MACE-MPA-0 (machine-learned potential) run on MoAl₃ (space group I4/mmm) finished: V/N = 14.6 A^3/atom [expt.: MoAl3 (Cm): volume 15.11 Å³/atom (diffraction)]
r2SCAN run on HfW₂TiSi₈ (space group Amm2), using the HfZr₂TiSi₈ cell parameters finished: density of states within about 0.4 eV of the Fermi energy = 0.460 states/eV per atom
PBEsol run on CdZnSeTe (space group R3m), +1.5% uniaxial strain along [1-100], other dimensions held finished: average nearest-neighbor distance ⟨dNN⟩ = 2.547 angstrom, minimum first-shell coordination distance d_min of Cd = 2.652 angstrom, longest Cd–X distance (X = first-shell neighbor) = 2.814 angstrom
PBEsol run on Zn₂SSe (space group P3m1), +2% biaxial strain parallel to (0001) finished: out-of-plane strain normal to (0001) = -1.208 %
rev-vdW-DF2 run on Ge₂SbSe₂I₃ (space group Cmcm) finished: V/N = 29.8 A^3/atom
PBEsol run on Ba₂TiSnO₆ (space group P4/mmm) finished: D_calc = 6.659 g/cm3, average nearest-neighbor distance ⟨dNN⟩ = 2.166 angstrom, cell length a = 4.068 angstrom, avg. 1NN shell distance (Ba site) = 2.864 angstrom
EAM (force field) run on Mo₆PtAl (space group Pm3̄), -1.6% biaxial strain parallel to (110) finished: strain energy = 9.896 meV per atom, average of the two in-plane principal stresses (tension taken as positive) = -6.152 GPa
PBEsol run on BAl₄As₃Sb₂ (space group R3m) finished: formation energy from the elements = -0.01 eV per atom